| Formula | Symmetry | Case | Theory | Result | expt. |
|---|---|---|---|---|---|
| Li2CaSiO4 | I-42m | - | diffusion Monte Carlo on cohesion (with LDA's fixed nodes) | atomisation energy per atom calculated with diffusion QMC 5.58 eV per atom | - |
| VCoSi | Pnma | - | DFT (r2SCAN) | mass density 6.41 g/cm^3; decomposition energy ΔE_d (compound minus competing phases) -32 meV per atom; cohesive energy per atom 5.24 eV per atom | - |
| MnFe4Ga | P-1 | - | PBEsol+DMFT at 600 K with a fixed double counting, paramagnetic | band gap of the paramagnetic state from DMFT 0.0 eV; max. local √⟨m_z²⟩ (DMFT) 3.32 Bohr magnetons; largest persistent on-site moment along one axis in the paramagnetic DMFT solution 3.00 Bohr magnetons | - |
| TiVW2 | Fm-3m | - | DFT (r2SCAN) | modulus of rigidity (G) 56 GPa; tensile modulus 156 GPa | - |
| Ti2VO4 | C2/c | start: HSE06 | G₀W₀@HSE06 | HSE06+G0W0 band gap 2.17 eV; minimum direct quasiparticle gap within a single spin channel (G_0W_0, HSE06 starting point) 2.24 eV; energy separation between spin-up and spin-down conduction band minima from one-shot GW on HSE06 0.00 eV; splitting between majority- and minority-spin valence band edges in HSE06-based G0W0 0.00 eV | - |
| stannite-type CZGSe | - | (110) face | DFT (r2SCAN) | surface formation energy 0.48 J/m^2 | - |
| Sc2TeS2 | Immm | - | DFT (r2SCAN) | cell volume per atom 25.2 Å³/atom | - |
| orthorhombic barium plutonate | - | - | DFT (r2SCAN) | cell volume per atom 16.9 Å³/atom | volume = 16.84 Å³/atom (diffraction) |